Computed values

HSE06 gives NaLiSiB3 (R-3m) a theoretical band-gap energy of 1.4 eV.

the study of a defect (r²SCAN, along one configuration coordinate) gives a Sb-for-Te substitution (Sb_Te) in SrAl2Te4 (strontium aluminum telluride) (I422) an acceptor-related photoluminescence bandwidth (room temperature) of 0.34 eV and a defect electron-phonon coupling strength (Huang-Rhys S) of 16.8.

HSE06 with spin-orbit coupling where it matters, at 300 K predicts that ilmenite-type MgGeO3 (R-3) has an electron density-of-states effective mass (HSE06) of 0.35 mₑ.

r2SCAN predicts that the (110) surface plane of intermetallic NaBa12Ag6 (Im-3) has a surface energy σ of 0.3 J/m2.

the Hubbard-I limit (on PBEsol, with multiplets scaled to measurement) gives Eu2Hf2O7 pyrochlore a f-ion oxidation state (Hubbard-I) of 3 and a VB → f electron transfer energy in the Hubbard-I limit of 3.1 eV.

r2SCAN predicts that Ti5Mo2Zn2C6 (titanium molybdenum zinc carbide) (R-3m) has a formation energy ΔEcp relative to the most competing phases of 10 meV per atom and an electronic density of states at the Fermi level N(EF) of 0.22 per eV per atom.

r²SCAN with independent particles and HSE06's gap, at long wavelengths gives Cs8Mg32Sb3As21 (P4/mmm) (gap: HSE06, wavelength: 589, thickness: 500) a static refractive index in the independent-particle approximation of 2.65 and a long-wavelength birefringence in the independent-particle approximation of 0.035.

r2SCAN predicts that La2OTe2 (Pnma) has a total magnetic moment per atom of 0.0 μB/atom.

r2SCAN predicts that the (110) surface of Na2CaSiO4 (P213) (remark: perhaps lowered by a distortion) has a surface energy σ of 0.7 J/m2.

HSE06 predicts that Ni2Mn2Th5N9 (nickel manganese thorium nitride) (Immm) has a theoretical band-gap energy of 0.0 eV.

PBEsol gives Ba2Nb4O7 (barium niobium oxide) (I4/mmm) a bulk modulus of 165 GPa.

r²SCAN+rVV10 gives the (110) surface of AgInS2 (Pna21) (remark: may be polar) a surface energy σ of 0.6 J/m2.

PBEsol gives Sr16AuZr7O32 (P-1) (remark: the magnetic order is undecided) a maximum on-site magnetic moment of 0.29 μ_B, a spontaneous magnetization of 0.01 T and a lowest energy among non-FM spin configurations, referenced to FM of 0.0 meV per magnetic atom.

HSE06 predicts that Mg5Zn4O9 (magnesium zinc oxide) (Cmc2_1) has a theoretical band-gap energy of 3.9 eV.

LDA gives the (131) surface of ScGe2 (Cmcm) a WF of 4.2 eV.

r2SCAN gives the (010) surface plane of La4GeN2 (Cmcm) a surface energy σ of 0.7 J/m2.

r2SCAN gives AlPS (Pnma) a volume per atom of 21 Å^3/atom.

r2SCAN gives cubic Hf3N4 a formation energy from the elements of -1.8 eV atom⁻¹.

r²SCANh predicts that Sb32O47Se (P1) has a volume per atom of 18 Å^3/atom.

r2SCAN gives the (331) surface plane of intermetallic Ti8W17Al7 (Fm-3m) a surface energy σ of 2.6 J/m2.

r2SCAN gives AgBiCr4O14 (silver bismuth chromium oxide) (I4) a total magnetic moment per atom of 0.0 μB/atom.

r2SCAN predicts that Zr2GeSi3 (Amm2) has a shear elastic modulus of 96 GPa and a Young's modulus of 229 GPa.

r2SCAN gives Na6CrO4(O2)2 (P31m) a formation energy from the elements of -1.6 eV atom⁻¹.

r2SCAN predicts that the (101) surface plane of La2MoO6 (lanthanum molybdenum oxide) (I-42m) (remark: about 0.5 eV more on a face of like energy) has an electron affinity (semilocal DFT) of 1.91 eV and a semilocal ionisation potential IP = E_vac − EV of 6.04 eV.